Calculated properties

TiPdZn<sub>2</sub> (space group P4/mmm, no. 123)
functional: PET-OMat-S (machine-learned potential)
volume: 15.1 Å³/atom

ZrSnS<sub>2</sub>Se<sub>2</sub> (space group Pm, no. 6), ultrathin sheet, 2-layer
functional: r2SCAN+rVV10
calculated band gap: 0.00 eV

Hf2CN (space group P4/mmm), (110) surface, 9.1 Å film
functional: DFT (PBE)
work function: 2.50 eV

SnGeS<sub>2</sub>Se<sub>2</sub> (space group Pm, no. 6)
functional: PBE+D3(BJ)
volume: 22.4 Å³/atom

AuSn2 (space group Fm-3m), (111) surface, 3.8 Å film
functional: DFT-LDA
work function: 4.43 eV

zirconium oxide (space group P4<sub>2</sub>/nmc, no. 137), neutral interstitial Zr (Zr<sub>i</sub>), O-rich case, periodic cell with 48 atoms
functional: MACE-MPA-0 (machine-learned potential)
defect formation energy: 13.10 eV

Hf<sub>2</sub>Te<sub>3</sub>S<sub>3</sub>, neutral Te on the S site (Te<sub>S</sub>) (site 1 of 3) in a sheet, supercell of 32 atoms at an in-plane biaxial strain of +1%
functional: DFT (PBEsol)
remark: doubtful
work function: 4.90 eV

rhombohedral BaTiO3 (space group R3m)
functional: DFT (PBEsol)
lattice constant a: 5.658 Å
lattice constant c: 6.956 Å
measured: a = 5.655, c = 6.953 Å (diffraction)

Ca<sub>3</sub>BN<sub>3</sub> (space group P4/mmm, no. 123), (110) facet, 10.1 Å thin film
functional: PET-OMat-S (machine-learned potential)
surface energy: 0.57 J/m2

NiPt (space group R-3m, no. 166), (11-20) facet, 8.0 Å thin film
functional: DFT-LDA
density of states within about 0.2 eV of the Fermi level: 1.807 states/eV per atom
spin polarisation near the Fermi level: -55.57 %
largest spin moment on one atom: 0.890 μB

KSn<sub>2</sub>SiP<sub>3</sub> (space group Pmc2<sub>1</sub>, no. 26)
functional: PET-OMAD-S (machine-learned potential)
transverse speed of sound in a polycrystal: 1.948 km/s
elastic Debye temperature: 218.2 K

rock-salt titanium(IV) carbide, substitutional B impurity at the C site (B<sub>C</sub>), 1/27 substitution
functional: DFT (PBEsol)
density of states within about 0.4 eV of the Fermi level: 0.168 states/eV per atom

TiTaRu2 (space group Fm-3m), (110) surface, 6.6 Å film
functional: SevenNet-l3i5 (machine-learned potential)
surface energy: 1.74 J/m2

Nb<sub>6</sub>HgSn (space group Pm-3, no. 200)
functional: SevenNet-l3i5 (machine-learned potential)
energy of formation: -0.03 eV/atom

SnSSe (space group P3m1, no. 156), neutral F interstitial (F<sub>i</sub>), 24-atom supercell, elemental reference states
functional: PBE+D3(BJ)
defect formation energy: -1.44 eV

PbGe<sub>3</sub>O<sub>8</sub> (space group Immm, no. 71), substitutional Ga impurity at the Ge site (Ga<sub>Ge</sub>) (site 2 of 2), 1/6 substitution
functional: WC
remark: doubtful
net spin moment of the cell: 0.351 μB
largest spin moment on one atom: 0.053 μB

HfSi<sub>4</sub>C<sub>5</sub> (space group I-4, no. 82), (100) facet, 10.6 Å thin film
functional: DFT (PBE)
electron affinity: 4.97 eV

Ga<sub>4</sub>AlP<sub>5</sub> (space group Imm2, no. 44), (100) facet, 5.8 Å thin film
functional: r2SCAN+D3(BJ)
calculated band gap: 0.70 eV

In<sub>3</sub>Al<sub>2</sub>P<sub>2</sub>As<sub>3</sub> (space group Cm, no. 8), neutral In on the Al site (In<sub>Al</sub>) (next to 3 As and 1 P), 30-atom supercell, elemental reference states
functional: DFT (PBE)
defect formation energy: 0.53 eV

3R-silver indium oxide, (11-20) facet, 6.6 Å thin film
functional: PET-OMat-S (machine-learned potential)
surface energy: 0.78 J/m2

GaAl<sub>4</sub>P<sub>5</sub> (space group I-4, no. 82)
functional: DFT (PBEsol)
elastic constant C13: 65.26 GPa
elastic constant C33: 129.2 GPa
elastic constant C44: 60.96 GPa

Sn2S3Se (space group Imm2), neutral S vacancy (site 2 of 3), 24-atom cell
functional: DFT (PBE)
mean outward shift of the defect site's first shell of neighbours: 0.122 Å
largest shift of a host atom: 0.457 Å

NbW<sub>3</sub>S<sub>5</sub>Se<sub>3</sub> (space group Cm, no. 8), neutral Se on the S site (Se<sub>S</sub>) (site 2 of 5), 24-atom supercell
functional: PBE+D3(BJ)
mean outward shift of the defect site's first shell of neighbours: 0.033 Å
largest shift of a host atom: 0.045 Å

2H-SiC (space group P63mc)
functional: r2SCAN meta-GGA
calculated band gap: 2.65 eV
measured: band gap 3.2 eV (2H)